Calculated properties

With PBEsol, at 300 K with vibrations, we obtain for B6 Mg4 O12 Te1 (I4̄3m) a V(300 K) from PBEsol including phonons of 10.50 Å³ per atom.
Calculations on Cd2 Dy1 Mg4 Yb1 (P4̄m2) with PBEsol, at 300 K with vibrations yield a V(300 K) from PBEsol including phonons of 23.26 Å³ per atom.
With PBEsol, at 300 K with vibrations, we obtain for YCoC (P42/mmc) a V(300 K) from PBEsol including phonons of 14.73 Å³ per atom.
With PBEsol, at 300 K with vibrations, we obtain for Ba4 Mo6 O19 (I23) a V(300 K) from PBEsol including phonons of 14.58 Å³ per atom.
Calculations on Al6 Ga6 Li1 Tb4 (Im3̄m) with PBEsol, at 300 K with vibrations yield a V(300 K) from PBEsol including phonons of 18.74 Å³ per atom.
With PBEsol, at 300 K with vibrations, we obtain for TbB3O6 (C2/c) a V(300 K) from PBEsol including phonons of 9.66 Å³ per atom. Experiment gives it a volume of 9.72 Å³/atom (293 K, diffraction).
Calculations on Ni2RhIr2 (C2/m) with PBEsol, at 300 K with vibrations yield a V(300 K) from PBEsol including phonons of 12.65 Å³ per atom.